Computed values

| Formula | Space group | Case | Functional | Remark | Result | measured |
|---|---|---|---|---|---|---|
| LaOH | Fddd | under 12 GPa | HSE06 | - | calculated band gap 3.02 eV | - |
| HfTiGe2Si2 | C2 | -1.2% isotropic strain within the (001) plane | PBEsol | - | volume 15.3 Å³ per atom | - |
| Nb2O3Se | P3m1 | +1.5% biaxial strain in the (0001) plane | PBE+D3(BJ) | - | volume 14.5 Å³ per atom | - |
| ZnBi2Te4 | - | 2D sheet, in-plane ε_xx = ε_yy = +1.2% | LDA | - | hole mass (harmonic mean over directions) 0.364 m_e; energy relative to the unstrained cell 2.066 meV/atom; mean in-plane stress, positive in tension 1.206 N/m | - |
| TiCo2Al2 | I4/mmm | +1% isotropic strain within the (001) plane | PBE | - | lattice constant a 2.818 Å; lattice constant c 16.96 Å; density 5.418 g/cm³; mean distance to the nearest neighbour 2.536 Å; shortest distance from Co to its first shell of neighbours 2.431 Å; longest distance from Co to its first shell of neighbours 2.903 Å | - |
| CoCu | P-3m1 | - | LDA | - | magnetic moment 0.78 μB per atom | - |
| NiC6 | P6/mmm | - | LDA | - | formation energy 0.33 eV per atom | - |
| In2PSb | R3m | - | PET-MAD-S 1.6 (machine-learned potential) | without LO-TO splitting | highest zone-center phonon 297 cm⁻¹ | - |
| HfN | P63/mmc | - | SevenNet-0 (machine-learned potential) | - | volume 12.0 Å³ per atom | HfN (Fm-3m): volume = 11.53 Å³/atom (diffraction) |
| InAl2PAs2 | Imm2 | - | r2SCAN | - | lattice constant a 4.051 Å; lattice constant b 4.068 Å; lattice constant c 17.27 Å; density 4.079 g/cm³; mean distance to the nearest neighbour 2.454 Å | - |
| D03 Fe3Si | - | - | PBEsol | - | magnetic moment 1.20 μB per atom | saturation moment per atom = 1.2 μB (DO3, extrapolated to 0 K) |
| Cd2SnS2Se | P3m1 | - | PBE | - | elastic constant C33 28.54 GPa; elastic constant C44 14.43 GPa; Poisson's ratio (Hill average) 0.342; longitudinal speed of sound in a polycrystal 3.023 km/s; transverse speed of sound in a polycrystal 1.481 km/s; elastic Debye temperature 162.1 K | - |
| SnGeSeTe | Pmm2 | -0.75% biaxial strain in the (001) plane | PBEsol | - | volume 27.1 Å³ per atom | - |
| Ga4AlP5 | R3m | -2.25% isotropic strain within the (0001) plane | PET-OMat-S (machine-learned potential) | - | volume 20.1 Å³ per atom | - |
| TlI | Fm-3m | -0.5% biaxial strain in the (001) plane | PBE | - | lowest optical phonon at the zone centre (negative if imaginary) 40.86 cm⁻¹; mean electronic relative permittivity 5.574 | unstrained TlI (Cmcm): electronic permittivity = 7.7 (square of refractive index, labelled sodium D line) |
| HfPtSi2 | Pmc21 | -3.6% biaxial strain in the (010) plane | PBE | - | volume 15.9 Å³ per atom | - |